Relaxed structures from a DFT study of interstitial Co in GaN (P63mc)

They can include metastable forms and reference structures, such as a clean host or a free molecule. Learned potentials proposed many of the starting structures, and made any amorphous part.

A periodic cell (CoGa36N36, charge +1, atomic moments summing to 1.9 μB), relaxed in r2SCAN with forces of up to 0.32 eV/Å left:
73
Lattice="9.5516 0 0 4.7758 8.2719 0 0 0 10.3689" pbc="T T T"
Ga 6.367 1.848 0.01
Ga 4.78 4.606 0.008
Ga 7.955 4.605 0.009
Ga 6.367 7.357 0.008
Ga 9.548 7.36 0.011
Ga 12.737 7.359 0.01
Co 11.129 2.758 1.393
N 11.142 4.662 1.95
N 3.232 1.815 1.951
N 6.361 1.844 1.962
N 9.49 1.81 1.952
N 4.794 4.613 1.961
N 7.933 4.614 1.962
N 6.364 7.331 1.961
N 9.545 7.358 1.962
N 12.731 7.356 1.961
Ga 4.799 0.907 2.619
Ga 7.925 0.907 2.618
Ga 6.363 3.678 2.61
Ga 4.768 6.441 2.609
Ga 7.958 6.441 2.611
Ga 11.138 6.473 2.618
Ga 1.587 0.812 2.698
Ga 3.274 3.736 2.694
Ga 9.45 3.736 2.698
N 1.591 0.919 4.599
N 4.776 0.927 4.56
N 7.957 0.926 4.56
N 3.191 3.691 4.598
N 6.367 3.686 4.556
N 9.542 3.692 4.599
N 4.776 6.443 4.556
N 7.957 6.443 4.558
N 11.143 6.445 4.559
Ga 3.192 1.843 5.208
Ga 9.54 1.842 5.208
Ga 6.367 1.851 5.197
Ga 4.793 4.615 5.218
Ga 7.939 4.615 5.219
Ga 11.143 4.617 5.209
Ga 6.367 7.341 5.22
Ga 9.547 7.36 5.196
Ga 12.739 7.359 5.196
N 6.361 1.85 7.139
N 9.54 7.354 7.139
N 12.737 7.353 7.139
N 3.181 1.842 7.153
N 9.542 1.841 7.154
N 4.778 4.604 7.157
N 7.946 4.605 7.158
N 11.137 4.605 7.154
N 6.362 7.349 7.159
Ga 1.586 0.918 7.768
Ga 4.781 0.917 7.761
Ga 7.941 0.916 7.76
Ga 3.185 3.686 7.766
Ga 6.362 3.68 7.799
Ga 9.539 3.686 7.768
Ga 4.77 6.438 7.798
Ga 7.955 6.439 7.799
Ga 11.138 6.453 7.762
N 1.592 0.917 9.729
N 4.81 0.906 9.709
N 7.923 0.906 9.708
N 3.195 3.693 9.725
N 6.367 3.681 9.749
N 9.541 3.692 9.728
N 4.774 6.443 9.749
N 7.96 6.442 9.749
N 11.142 6.484 9.71
Ga 3.25 1.813 10.284
Ga 9.483 1.809 10.28
Ga 11.145 4.679 10.284

A periodic cell (CoGa36N36, charge +2, atomic moments summing to 2.9 μB), relaxed in r2SCAN with forces of up to 0.15 eV/Å left:
73
Lattice="9.5516 0 0 4.7758 8.2719 0 0 0 10.3689" pbc="T T T"
Ga 3.185 1.84 0.013
Ga 6.35 1.84 0.012
Ga 4.768 4.58 0.011
Ga 7.945 4.587 0.006
Ga 11.145 4.586 0.004
Ga 9.545 7.359 0.004
Co 14.303 8.248 1.087
N 11.136 4.586 1.949
N 9.541 7.35 1.949
N 3.188 1.841 1.961
N 6.34 1.841 1.961
N 9.54 1.812 1.954
N 4.764 4.569 1.96
N 7.945 4.587 1.951
N 6.341 7.355 1.951
N 12.744 7.359 1.958
Ga 4.764 0.914 2.611
Ga 3.173 3.668 2.612
Ga 6.356 3.669 2.611
Ga 9.54 3.685 2.598
Ga 7.962 6.418 2.598
Ga 11.117 6.417 2.595
Ga 1.672 0.966 2.7
Ga 7.85 0.963 2.705
Ga 4.757 6.314 2.706
N 9.546 3.669 4.537
N 7.948 6.434 4.536
N 11.142 6.433 4.535
N 1.592 0.92 4.599
N 4.77 0.922 4.554
N 7.946 0.922 4.603
N 3.183 3.67 4.555
N 6.358 3.671 4.554
N 4.771 6.421 4.603
Ga 3.194 1.845 5.222
Ga 6.344 1.847 5.224
Ga 9.545 1.847 5.207
Ga 4.771 4.571 5.224
Ga 7.95 4.59 5.176
Ga 11.143 4.59 5.174
Ga 6.371 7.345 5.208
Ga 12.719 7.345 5.207
Ga 9.546 7.357 5.173
N 7.94 4.582 7.119
N 11.139 4.581 7.118
N 9.539 7.354 7.117
N 3.174 1.831 7.166
N 6.351 1.833 7.167
N 9.542 1.836 7.157
N 4.764 4.582 7.166
N 6.362 7.343 7.158
N 12.72 7.342 7.161
Ga 9.54 3.693 7.728
Ga 7.971 6.413 7.725
Ga 11.107 6.411 7.72
Ga 1.582 0.913 7.764
Ga 4.763 0.908 7.787
Ga 7.947 0.918 7.755
Ga 3.169 3.669 7.787
Ga 6.359 3.67 7.788
Ga 4.768 6.421 7.755
N 4.768 0.912 9.742
N 7.963 0.915 9.745
N 3.174 3.673 9.741
N 6.363 3.673 9.742
N 9.543 3.745 9.686
N 4.772 6.437 9.745
N 8.017 6.391 9.684
N 11.071 6.392 9.681
N 1.572 0.908 9.754
Ga 9.546 1.982 10.247
Ga 6.49 7.276 10.238
Ga 12.605 7.279 10.19

A periodic cell (CoGa36N36, net moment 1 μB), relaxed in HSE06:
73
Lattice="9.5516 0 0 4.7758 8.2719 0 0 0 10.3689" pbc="T T T"
Co 9.547 0.194 1.615
N 9.518 1.992 1.876
N 4.764 4.55 1.946
N 7.947 4.591 1.946
N 11.136 4.589 1.946
N 6.394 7.249 1.932
N 12.692 7.258 1.937
N 3.202 1.832 1.952
N 6.324 1.833 1.951
N 9.542 7.338 1.95
Ga 4.764 0.898 2.593
Ga 3.167 3.668 2.585
Ga 6.364 3.669 2.584
Ga 9.54 3.715 2.592
Ga 7.963 6.408 2.589
Ga 11.122 6.408 2.589
Ga 1.709 0.936 2.706
Ga 7.82 0.94 2.703
Ga 4.768 6.334 2.65
N 4.769 0.911 4.545
N 3.178 3.668 4.539
N 6.361 3.668 4.539
N 9.545 3.68 4.544
N 7.959 6.426 4.541
N 11.132 6.426 4.541
N 1.614 0.921 4.608
N 7.925 0.921 4.607
N 4.77 6.411 4.574
Ga 3.204 1.847 5.216
Ga 6.335 1.847 5.216
Ga 9.544 1.843 5.176
Ga 4.769 4.572 5.196
Ga 7.949 4.59 5.181
Ga 11.141 4.59 5.182
Ga 6.369 7.334 5.187
Ga 9.545 7.346 5.187
Ga 12.722 7.335 5.186
N 3.188 1.836 7.147
N 6.34 1.835 7.147
N 9.539 1.834 7.122
N 4.764 4.569 7.134
N 7.938 4.587 7.125
N 11.141 4.587 7.126
N 6.358 7.334 7.126
N 9.541 7.346 7.133
N 12.722 7.334 7.125
Ga 1.587 0.908 7.739
Ga 7.94 0.908 7.739
Ga 9.539 3.681 7.744
Ga 4.764 6.411 7.749
Ga 4.764 0.906 7.795
Ga 3.172 3.668 7.788
Ga 6.357 3.668 7.788
Ga 7.951 6.423 7.769
Ga 11.13 6.423 7.769
N 1.602 0.92 9.673
N 4.768 0.913 9.742
N 7.933 0.919 9.672
N 3.173 3.666 9.738
N 6.364 3.666 9.737
N 9.544 3.711 9.68
N 4.769 6.393 9.681
N 7.957 6.429 9.711
N 11.133 6.429 9.713
Ga 9.542 1.877 10.267
Ga 6.35 7.34 10.327
Ga 12.739 7.34 10.327
Ga 3.165 1.823 10.36
Ga 6.37 1.823 10.36
Ga 4.768 4.584 10.361
Ga 7.954 4.597 10.361
Ga 11.135 4.597 10.361
Ga 9.544 7.343 10.363

A periodic cell (CoGa36N36, charge -1), relaxed in HSE06 with forces of up to 0.16 eV/Å left:
73
Lattice="9.5516 0 0 4.7758 8.2719 0 0 0 10.3689" pbc="T T T"
Ga 6.354 1.841 0.004
Ga 4.767 4.6 0.006
Ga 7.969 4.598 0.012
Ga 6.365 7.374 0.011
Ga 9.554 7.364 0.014
Ga 12.721 7.356 0.004
Co 1.859 2.912 1.732
N 3.173 1.554 1.879
N 9.443 1.779 1.94
N 10.913 4.734 1.89
N 6.334 1.842 1.961
N 7.93 4.598 1.962
N 4.882 4.665 1.965
N 6.346 7.33 1.961
N 12.713 7.335 1.962
N 9.549 7.358 1.963
Ga 4.754 0.904 2.593
Ga 7.904 0.895 2.59
Ga 6.395 3.672 2.606
Ga 7.959 6.442 2.581
Ga 11.112 6.438 2.596
Ga 4.776 6.471 2.606
Ga 1.542 0.855 2.65
Ga 9.472 3.674 2.65
Ga 3.397 3.819 2.742
N 7.959 6.443 4.548
N 1.579 0.912 4.593
N 4.775 0.926 4.557
N 7.942 0.918 4.551
N 6.381 3.684 4.563
N 9.533 3.683 4.593
N 11.14 6.447 4.559
N 4.78 6.455 4.564
N 3.254 3.73 4.661
Ga 6.361 1.846 5.195
Ga 9.533 1.837 5.186
Ga 3.183 1.851 5.174
Ga 7.957 4.614 5.21
Ga 11.144 4.605 5.177
Ga 6.374 7.354 5.209
Ga 9.547 7.362 5.191
Ga 12.73 7.359 5.197
Ga 4.835 4.639 5.25
N 3.177 1.839 7.124
N 6.36 1.848 7.143
N 9.529 1.835 7.129
N 11.133 4.601 7.127
N 6.365 7.346 7.148
N 9.54 7.354 7.138
N 12.732 7.354 7.144
N 4.804 4.621 7.171
N 7.945 4.61 7.151
Ga 3.191 3.689 7.74
Ga 1.577 0.922 7.753
Ga 4.767 0.923 7.776
Ga 7.945 0.921 7.788
Ga 6.372 3.68 7.807
Ga 9.54 3.677 7.756
Ga 4.772 6.45 7.807
Ga 7.955 6.441 7.799
Ga 11.135 6.437 7.778
N 1.566 0.902 9.676
N 4.778 0.922 9.709
N 7.944 0.921 9.728
N 3.216 3.703 9.658
N 9.518 3.678 9.681
N 7.957 6.442 9.747
N 11.139 6.446 9.711
N 6.369 3.684 9.75
N 4.773 6.446 9.75
Ga 3.159 1.844 10.34
Ga 11.133 4.582 10.344
Ga 9.556 1.849 10.366

A periodic cell (CoGa36N36, charge +3, net moment 2 μB), relaxed in HSE06 with forces of up to 0.26 eV/Å left:
73
Lattice="9.5516 0 0 4.7758 8.2719 0 0 0 10.3689" pbc="T T T"
Ga 3.188 1.837 0.03
Ga 6.353 1.842 0.015
Ga 4.775 4.57 0.012
Co 0.059 0.039 0.979
N 9.547 1.792 1.924
N 7.961 4.596 1.939
N 11.159 4.598 1.94
N 6.316 7.375 1.918
N 9.564 7.363 1.939
N 12.848 7.416 1.903
N 3.199 1.844 1.972
N 6.354 1.847 1.961
N 4.779 4.573 1.958
Ga 4.78 0.93 2.619
Ga 3.196 3.672 2.618
Ga 6.367 3.674 2.612
Ga 9.554 3.701 2.595
Ga 7.986 6.417 2.592
Ga 11.116 6.413 2.6
Ga 1.687 0.977 2.708
Ga 7.878 0.991 2.701
Ga 4.795 6.32 2.701
N 9.561 3.673 4.522
N 7.961 6.444 4.519
N 11.166 6.446 4.516
N 1.599 0.923 4.601
N 4.779 0.931 4.557
N 7.959 0.929 4.598
N 3.196 3.671 4.556
N 6.369 3.675 4.55
N 4.785 6.425 4.598
Ga 3.201 1.848 5.231
Ga 6.356 1.852 5.225
Ga 9.555 1.852 5.213
Ga 4.783 4.575 5.224
Ga 7.957 4.593 5.16
Ga 11.162 4.594 5.166
Ga 6.38 7.349 5.212
Ga 9.561 7.37 5.166
Ga 12.743 7.356 5.211
N 7.948 4.586 7.101
N 11.156 4.59 7.106
N 9.557 7.36 7.106
N 3.169 1.824 7.184
N 6.363 1.833 7.171
N 9.548 1.842 7.171
N 4.773 4.582 7.168
N 6.372 7.342 7.169
N 12.735 7.347 7.16
Ga 9.552 3.713 7.7
Ga 7.994 6.411 7.701
Ga 11.123 6.418 7.713
Ga 1.577 0.906 7.763
Ga 4.772 0.912 7.785
Ga 7.952 0.914 7.759
Ga 3.179 3.67 7.785
Ga 6.37 3.673 7.781
Ga 4.771 6.418 7.755
N 4.768 0.92 9.742
N 3.182 3.663 9.742
N 6.376 3.674 9.74
N 9.558 3.786 9.663
N 8.056 6.383 9.664
N 11.083 6.396 9.675
N 1.533 0.882 9.826
N 7.989 0.906 9.77
N 4.782 6.448 9.759
Ga 9.523 2.043 10.193
Ga 6.524 7.22 10.191
Ga 12.603 7.265 10.218
Ga 7.952 4.59 10.362
Ga 11.165 4.594 10.359
Ga 9.563 7.368 10.356

A periodic cell (CoGa36N36, charge +3, net moment 4 μB), relaxed in HSE06 with forces of up to 0.26 eV/Å left:
73
Lattice="9.5516 0 0 4.7758 8.2719 0 0 0 10.3689" pbc="T T T"
Ga 3.204 1.846 0.001
Ga 6.36 1.847 0.001
Ga 4.783 4.581 0.003
Co 9.556 0.13 1.184
N 9.557 1.786 1.93
N 7.956 4.59 1.94
N 11.151 4.588 1.94
N 6.312 7.378 1.921
N 9.554 7.355 1.942
N 12.798 7.375 1.919
N 3.206 1.847 1.952
N 6.348 1.848 1.952
N 4.778 4.568 1.951
Ga 4.777 0.915 2.611
Ga 3.191 3.675 2.611
Ga 6.366 3.676 2.611
Ga 9.552 3.722 2.599
Ga 7.982 6.417 2.591
Ga 11.123 6.416 2.593
Ga 1.761 0.95 2.742
Ga 7.792 0.949 2.743
Ga 4.778 6.302 2.707
N 4.782 0.925 4.548
N 3.196 3.672 4.548
N 6.368 3.672 4.548
N 9.558 3.666 4.524
N 7.957 6.44 4.519
N 11.159 6.44 4.521
N 1.605 0.92 4.611
N 7.958 0.921 4.611
N 4.782 6.423 4.595
Ga 3.216 1.855 5.23
Ga 6.347 1.855 5.231
Ga 9.557 1.853 5.216
Ga 4.782 4.573 5.223
Ga 7.956 4.595 5.164
Ga 11.159 4.594 5.165
Ga 6.382 7.336 5.214
Ga 12.734 7.337 5.215
Ga 9.557 7.36 5.168
N 7.949 4.59 7.104
N 11.158 4.59 7.105
N 9.554 7.358 7.11
N 3.19 1.836 7.167
N 6.366 1.836 7.169
N 9.553 1.841 7.17
N 4.778 4.588 7.164
N 6.374 7.341 7.159
N 12.734 7.342 7.16
Ga 1.606 0.909 7.74
Ga 7.95 0.909 7.743
Ga 9.553 3.719 7.697
Ga 7.988 6.416 7.72
Ga 11.12 6.417 7.72
Ga 4.778 0.909 7.784
Ga 3.184 3.677 7.781
Ga 6.372 3.677 7.781
Ga 4.778 6.423 7.755
N 4.783 0.919 9.739
N 3.189 3.676 9.736
N 6.377 3.677 9.736
N 9.558 3.772 9.668
N 8.029 6.398 9.681
N 11.09 6.4 9.681
N 1.584 0.904 9.755
N 7.983 0.905 9.761
N 4.784 6.456 9.756
Ga 9.56 1.988 10.069
Ga 6.492 7.273 10.21
Ga 12.626 7.272 10.211
Ga 7.951 4.594 10.359
Ga 11.165 4.594 10.358
Ga 9.559 7.365 10.359

A periodic cell (CoGa36N36, charge +2, net moment 1 μB), relaxed in HSE06 with forces of up to 0.18 eV/Å left:
73
Lattice="9.5516 0 0 4.7758 8.2719 0 0 0 10.3689" pbc="T T T"
Ga 3.171 1.825 0.033
Ga 6.353 1.837 0.021
Ga 4.772 4.568 0.017
Ga 7.952 4.59 0.001
Ga 11.163 4.593 -0.001
Co 0.022 0.014 0.852
N 9.554 1.835 1.94
N 7.965 4.601 1.946
N 11.162 4.61 1.945
N 6.349 7.366 1.931
N 9.571 7.359 1.945
N 12.838 7.409 1.895
N 3.197 1.843 1.972
N 6.361 1.847 1.965
N 4.782 4.579 1.962
Ga 4.781 0.927 2.615
Ga 3.193 3.674 2.613
Ga 6.373 3.677 2.609
Ga 9.563 3.705 2.602
Ga 7.983 6.433 2.598
Ga 11.158 6.442 2.584
Ga 1.652 0.959 2.666
Ga 7.913 0.978 2.667
Ga 4.8 6.358 2.668
N 9.563 3.679 4.537
N 7.965 6.444 4.532
N 11.171 6.449 4.517
N 1.598 0.923 4.583
N 4.78 0.931 4.557
N 7.965 0.929 4.584
N 3.197 3.671 4.556
N 6.372 3.676 4.551
N 4.787 6.428 4.585
Ga 3.193 1.842 5.221
Ga 6.363 1.848 5.215
Ga 9.56 1.85 5.206
Ga 4.783 4.58 5.213
Ga 7.961 4.597 5.165
Ga 11.162 4.601 5.162
Ga 6.381 7.354 5.205
Ga 9.565 7.365 5.161
Ga 12.747 7.358 5.202
N 7.948 4.585 7.109
N 11.155 4.588 7.106
N 9.554 7.359 7.106
N 3.162 1.819 7.181
N 6.366 1.829 7.168
N 9.549 1.839 7.167
N 4.772 4.583 7.164
N 6.369 7.344 7.165
N 12.737 7.348 7.161
Ga 9.552 3.704 7.708
Ga 7.986 6.415 7.708
Ga 11.121 6.417 7.707
Ga 1.569 0.902 7.798
Ga 4.769 0.912 7.782
Ga 7.958 0.917 7.775
Ga 3.177 3.665 7.781
Ga 6.368 3.67 7.781
Ga 4.777 6.418 7.768
N 4.763 0.919 9.74
N 3.178 3.656 9.74
N 6.373 3.67 9.74
N 9.557 3.786 9.665
N 8.056 6.382 9.666
N 11.07 6.389 9.667
N 1.509 0.868 9.838
N 7.987 0.906 9.777
N 4.78 6.438 9.762
Ga 12.584 7.251 10.225
Ga 9.519 2.067 10.278
Ga 6.538 7.203 10.266
Ga 9.56 7.367 10.368

A periodic cell (CoGa36N36, charge +2, net moment 3 μB), relaxed in HSE06 with forces of up to 0.17 eV/Å left:
73
Lattice="9.5516 0 0 4.7758 8.2719 0 0 0 10.3689" pbc="T T T"
Ga 3.202 1.847 0.007
Ga 6.368 1.845 0.01
Ga 4.783 4.591 0.01
Ga 7.955 4.591 0.002
Ga 11.16 4.592 0.001
Ga 9.558 7.366 0.001
Co 0.01 0.004 1.002
N 9.553 1.8 1.938
N 7.956 4.59 1.947
N 11.148 4.588 1.947
N 6.34 7.365 1.94
N 9.552 7.354 1.947
N 12.756 7.361 1.948
N 3.2 1.844 1.956
N 6.353 1.844 1.957
N 4.777 4.573 1.957
Ga 4.777 0.921 2.606
Ga 3.189 3.671 2.607
Ga 6.365 3.671 2.608
Ga 9.553 3.686 2.592
Ga 7.972 6.425 2.593
Ga 11.134 6.424 2.595
Ga 1.684 0.967 2.691
Ga 7.87 0.962 2.69
Ga 4.773 6.329 2.689
N 4.783 0.927 4.55
N 9.558 3.667 4.531
N 7.957 6.44 4.531
N 11.156 6.439 4.534
N 1.603 0.924 4.593
N 7.961 0.924 4.593
N 3.197 3.675 4.55
N 6.368 3.674 4.551
N 4.782 6.429 4.593
Ga 3.205 1.849 5.214
Ga 6.36 1.848 5.215
Ga 9.557 1.847 5.208
Ga 4.782 4.582 5.216
Ga 7.959 4.593 5.162
Ga 11.156 4.593 5.162
Ga 6.38 7.35 5.207
Ga 9.557 7.362 5.162
Ga 12.735 7.35 5.207
N 7.954 4.588 7.108
N 11.153 4.588 7.108
N 9.553 7.36 7.108
N 3.19 1.838 7.16
N 6.368 1.837 7.163
N 9.553 1.84 7.163
N 4.778 4.592 7.164
N 6.374 7.348 7.162
N 12.733 7.348 7.163
Ga 9.553 3.704 7.713
Ga 7.987 6.417 7.713
Ga 11.12 6.417 7.714
Ga 1.601 0.921 7.763
Ga 4.779 0.914 7.78
Ga 7.958 0.918 7.765
Ga 3.184 3.677 7.78
Ga 6.372 3.676 7.78
Ga 4.777 6.429 7.766
N 4.786 0.918 9.738
N 3.191 3.683 9.737
N 6.376 3.68 9.738
N 9.557 3.766 9.675
N 8.041 6.39 9.675
N 11.077 6.393 9.675
N 1.587 0.914 9.753
N 7.991 0.908 9.763
N 4.783 6.468 9.765
Ga 9.564 2.013 10.222
Ga 6.529 7.274 10.224
Ga 12.589 7.268 10.236

A periodic cell (CoGa36N36, charge +3), relaxed in DD-RSH-CAM:
73
Lattice="9.5516 0 0 4.7758 8.2719 0 0 0 10.3689" pbc="T T T"
Ga 3.2 1.846 0.04
Ga 6.365 1.845 0.04
Ga 4.782 4.587 0.04
Co 4.778 8.268 0.797
N 9.558 1.707 1.872
N 7.955 4.589 1.944
N 11.153 4.588 1.943
N 6.26 7.42 1.871
N 9.553 7.36 1.942
N 12.851 7.417 1.866
N 3.199 1.844 1.975
N 6.359 1.844 1.975
N 4.779 4.58 1.975
Ga 4.779 0.93 2.625
Ga 3.197 3.669 2.625
Ga 6.361 3.669 2.625
Ga 9.553 3.688 2.588
Ga 7.974 6.424 2.588
Ga 11.13 6.423 2.589
Ga 1.667 0.96 2.68
Ga 7.892 0.96 2.679
Ga 4.78 6.35 2.679
N 9.558 3.658 4.517
N 7.949 6.446 4.516
N 11.167 6.446 4.516
N 1.601 0.923 4.588
N 4.783 0.934 4.564
N 7.965 0.922 4.588
N 3.202 3.672 4.565
N 6.364 3.672 4.565
N 4.783 6.433 4.588
Ga 3.197 1.844 5.226
Ga 6.367 1.844 5.227
Ga 9.558 1.839 5.21
Ga 4.782 4.589 5.227
Ga 7.955 4.591 5.152
Ga 11.161 4.59 5.152
Ga 6.373 7.355 5.21
Ga 9.557 7.368 5.151
Ga 12.743 7.355 5.21
N 7.952 4.587 7.097
N 11.154 4.586 7.096
N 9.552 7.361 7.096
N 3.176 1.83 7.189
N 6.38 1.829 7.19
N 9.554 1.84 7.175
N 4.777 4.605 7.19
N 6.373 7.348 7.175
N 12.733 7.348 7.176
Ga 9.553 3.711 7.695
Ga 7.993 6.413 7.694
Ga 11.113 6.412 7.693
Ga 1.584 0.911 7.778
Ga 4.778 0.912 7.782
Ga 7.973 0.911 7.778
Ga 3.182 3.677 7.782
Ga 6.374 3.677 7.783
Ga 4.778 6.444 7.777
N 4.783 0.918 9.746
N 3.188 3.679 9.746
N 6.377 3.679 9.747
N 9.556 3.793 9.657
N 8.065 6.375 9.656
N 11.05 6.377 9.654
N 1.52 0.874 9.838
N 8.046 0.871 9.839
N 4.78 6.53 9.84
Ga 9.558 2.078 10.238
Ga 6.582 7.236 10.236
Ga 12.533 7.234 10.231
Ga 7.954 4.589 10.367
Ga 11.16 4.59 10.364
Ga 9.557 7.366 10.363

A periodic cell (CoGa36N36, charge +3, net moment 4 μB), relaxed in DD-RSH-CAM with forces of up to 0.14 eV/Å left:
73
Lattice="9.5516 0 0 4.7758 8.2719 0 0 0 10.3689" pbc="T T T"
Ga 3.202 1.847 0.005
Ga 6.364 1.846 0.01
Ga 4.783 4.585 0.007
Co 4.862 8.214 1.152
N 9.549 1.763 1.92
N 7.954 4.589 1.942
N 11.15 4.589 1.944
N 6.313 7.389 1.91
N 9.552 7.359 1.941
N 12.795 7.392 1.919
N 3.205 1.848 1.957
N 6.347 1.849 1.958
N 4.777 4.568 1.958
Ga 4.777 0.923 2.613
Ga 3.188 3.672 2.61
Ga 6.365 3.672 2.614
Ga 9.552 3.694 2.589
Ga 8.001 6.408 2.594
Ga 11.125 6.42 2.59
Ga 1.703 1.03 2.736
Ga 7.849 0.984 2.711
Ga 4.735 6.277 2.74
N 9.558 3.666 4.522
N 7.953 6.443 4.522
N 11.161 6.441 4.522
N 1.602 0.928 4.613
N 4.782 0.929 4.552
N 7.957 0.927 4.602
N 3.195 3.677 4.551
N 6.368 3.676 4.554
N 4.779 6.427 4.615
Ga 3.215 1.855 5.227
Ga 6.353 1.852 5.224
Ga 9.549 1.855 5.216
Ga 4.782 4.566 5.23
Ga 7.959 4.59 5.159
Ga 11.155 4.594 5.163
Ga 6.384 7.349 5.214
Ga 9.56 7.365 5.157
Ga 12.725 7.356 5.217
N 7.955 4.585 7.103
N 11.151 4.589 7.108
N 9.556 7.361 7.101
N 3.192 1.841 7.167
N 6.365 1.838 7.169
N 9.549 1.844 7.166
N 4.777 4.586 7.171
N 6.375 7.348 7.177
N 12.728 7.35 7.168
Ga 1.598 0.934 7.739
Ga 9.553 3.708 7.717
Ga 4.767 6.422 7.74
Ga 8.003 6.407 7.696
Ga 11.116 6.415 7.714
Ga 4.779 0.911 7.782
Ga 7.955 0.922 7.756
Ga 3.179 3.679 7.785
Ga 6.376 3.676 7.783
N 4.783 0.919 9.74
N 3.19 3.68 9.742
N 6.377 3.679 9.741
N 9.556 3.758 9.681
N 8.048 6.387 9.665
N 11.082 6.396 9.679
N 1.572 0.914 9.758
N 8.001 0.902 9.772
N 4.778 6.467 9.766
Ga 6.508 7.282 10.066
Ga 9.553 1.993 10.197
Ga 12.604 7.285 10.187
Ga 7.954 4.59 10.363
Ga 11.159 4.591 10.362
Ga 9.558 7.367 10.36

A periodic cell (CoGa36N36, charge +2, net moment 3 μB), relaxed in DD-RSH-CAM with forces of up to 0.15 eV/Å left:
73
Lattice="9.5516 0 0 4.7758 8.2719 0 0 0 10.3689" pbc="T T T"
Ga 3.196 1.843 0.011
Ga 6.366 1.844 0.01
Ga 4.782 4.587 0.01
Ga 7.957 4.592 0.002
Ga 11.158 4.592 0
Ga 9.558 7.363 0
Co 0.007 0.002 1.018
N 9.554 1.808 1.939
N 7.959 4.592 1.948
N 11.149 4.592 1.948
N 6.345 7.365 1.938
N 9.554 7.353 1.948
N 12.764 7.365 1.935
N 3.202 1.845 1.961
N 6.353 1.846 1.96
N 4.778 4.573 1.959
Ga 4.778 0.92 2.605
Ga 3.189 3.673 2.605
Ga 6.367 3.673 2.606
Ga 9.554 3.684 2.591
Ga 7.97 6.428 2.591
Ga 11.139 6.428 2.592
Ga 1.687 0.971 2.699
Ga 7.869 0.972 2.696
Ga 4.779 6.323 2.696
N 9.559 3.67 4.533
N 7.959 6.441 4.532
N 11.159 6.441 4.532
N 1.606 0.925 4.6
N 4.783 0.929 4.55
N 7.96 0.925 4.598
N 3.198 3.675 4.551
N 6.368 3.675 4.551
N 4.783 6.427 4.598
Ga 3.207 1.849 5.218
Ga 6.358 1.849 5.218
Ga 9.558 1.85 5.208
Ga 4.782 4.578 5.218
Ga 7.96 4.594 5.159
Ga 11.157 4.594 5.16
Ga 6.382 7.349 5.208
Ga 9.558 7.362 5.16
Ga 12.735 7.35 5.208
N 7.952 4.588 7.106
N 11.154 4.588 7.107
N 9.553 7.361 7.107
N 3.188 1.837 7.165
N 6.367 1.837 7.165
N 9.553 1.842 7.165
N 4.777 4.59 7.165
N 6.375 7.346 7.165
N 12.732 7.347 7.164
Ga 9.553 3.707 7.71
Ga 7.99 6.415 7.71
Ga 11.119 6.416 7.712
Ga 1.598 0.919 7.761
Ga 4.778 0.914 7.781
Ga 7.958 0.918 7.763
Ga 3.183 3.676 7.781
Ga 6.373 3.676 7.781
Ga 4.777 6.427 7.763
N 4.782 0.917 9.739
N 3.187 3.679 9.739
N 6.378 3.68 9.739
N 9.557 3.769 9.671
N 8.044 6.389 9.671
N 11.075 6.391 9.672
N 1.575 0.907 9.76
N 7.989 0.907 9.762
N 4.782 6.462 9.762
Ga 9.556 2.014 10.208
Ga 6.524 7.265 10.208
Ga 12.59 7.266 10.218

A periodic cell (CoGa36N36, charge +1, net moment 2 μB), relaxed in DD-RSH-CAM:
73
Lattice="9.5516 0 0 4.7758 8.2719 0 0 0 10.3689" pbc="T T T"
Ga 6.366 1.855 0.02
Ga 4.778 4.606 0.028
Ga 7.952 4.606 0.028
Ga 6.365 7.355 0.028
Ga 9.542 7.356 0.022
Ga 12.741 7.357 0.021
Co 11.141 2.765 0.951
N 3.197 1.83 1.982
N 6.363 1.843 1.969
N 9.53 1.833 1.982
N 4.78 4.606 1.981
N 7.942 4.606 1.98
N 11.136 4.625 1.982
N 6.362 7.344 1.98
N 9.546 7.358 1.97
N 12.73 7.358 1.97
Ga 4.78 0.92 2.617
Ga 7.947 0.921 2.616
Ga 6.362 3.682 2.617
Ga 4.77 6.439 2.617
Ga 7.955 6.439 2.618
Ga 11.139 6.451 2.618
Ga 1.587 0.865 2.667
Ga 3.229 3.711 2.667
Ga 9.496 3.712 2.667
N 1.592 0.923 4.596
N 4.775 0.929 4.566
N 7.96 0.929 4.566
N 3.187 3.688 4.596
N 6.367 3.69 4.569
N 9.547 3.688 4.596
N 4.779 6.441 4.569
N 7.956 6.441 4.569
N 11.144 6.443 4.568
Ga 3.188 1.844 5.211
Ga 9.546 1.844 5.211
Ga 6.367 1.853 5.187
Ga 4.784 4.609 5.221
Ga 7.949 4.61 5.22
Ga 11.142 4.611 5.211
Ga 6.366 7.35 5.22
Ga 9.546 7.359 5.187
Ga 12.74 7.36 5.188
N 6.362 1.851 7.137
N 9.538 7.353 7.137
N 12.737 7.352 7.138
N 3.18 1.841 7.171
N 9.543 1.841 7.172
N 4.77 4.6 7.173
N 7.952 4.6 7.173
N 11.137 4.602 7.172
N 6.362 7.356 7.173
Ga 4.789 0.913 7.742
Ga 7.936 0.914 7.742
Ga 11.138 6.46 7.742
Ga 1.587 0.922 7.789
Ga 3.18 3.682 7.791
Ga 6.362 3.681 7.796
Ga 9.544 3.683 7.79
Ga 4.77 6.439 7.796
Ga 7.955 6.439 7.796
N 4.841 0.889 9.699
N 7.894 0.89 9.7
N 11.142 6.519 9.7
N 1.592 0.932 9.768
N 3.178 3.682 9.769
N 6.366 3.684 9.755
N 9.554 3.683 9.768
N 4.774 6.443 9.755
N 7.959 6.443 9.756
Ga 3.317 1.768 10.284
Ga 9.417 1.769 10.281
Ga 11.141 4.76 10.284
